First-principles data

1. MnCdTe2 (Cm), +0.75% shear strain between [100] and [010]: PBEsol (remark: doubtful: the k-points may have missed a band edge, or a crossing of bands) calculated band gap Eg 0.93 eV [observed: unstrained MnCdTe2 (alloy, F-43m): band gap = 2.2 eV (293 K, optical absorption edge)]